{"compound": "Sc2SnAs", "space_group": "R-3m", "method": "r2SCAN", "V/N [Å3/atom]": 22.7}
{"compound": "Hf3SnSe6Te2", "space_group": "P2/m", "method": "HSE06+D3(BJ)", "V/N [Å3/atom]": 25.7}
{"compound": "NiCu2Al", "space_group": "P4/mmm", "method": "PBEsol", "V/N [Å3/atom]": 11.5}
{"compound": "orthorhombic Cd4SSe3", "space_group": "Pmn21, no. 31", "method": "SevenNet-l3i5 (machine-learned potential)", "V/N [Å3/atom]": 29.0}
{"compound": "KAgZnSeS", "space_group": "P-1", "method": "WC", "V/N [Å3/atom]": 24.6}
{"compound": "tetragonal ZrNbN2", "space_group": "P4/mmm, no. 123", "method": "HSE06", "V/N [Å3/atom]": 11.2}
{"compound": "Mg3BN3", "space_group": "P4/mmm", "method": "HISS", "V/N [Å3/atom]": 10.5, "experiment": "Mg3BN3 (P63/mmc): volume = 12.46 Å³/atom (diffraction)"}
{"compound": "Bi2Ti4O11", "space_group": "C2/m", "system": "+1% uniaxial strain along [010]", "method": "r2SCAN", "V/N [Å3/atom]": 12.2, "experiment": "unstrained Bi2Ti4O11 (C2/m): volume = 12.24 Å³/atom (diffraction)"}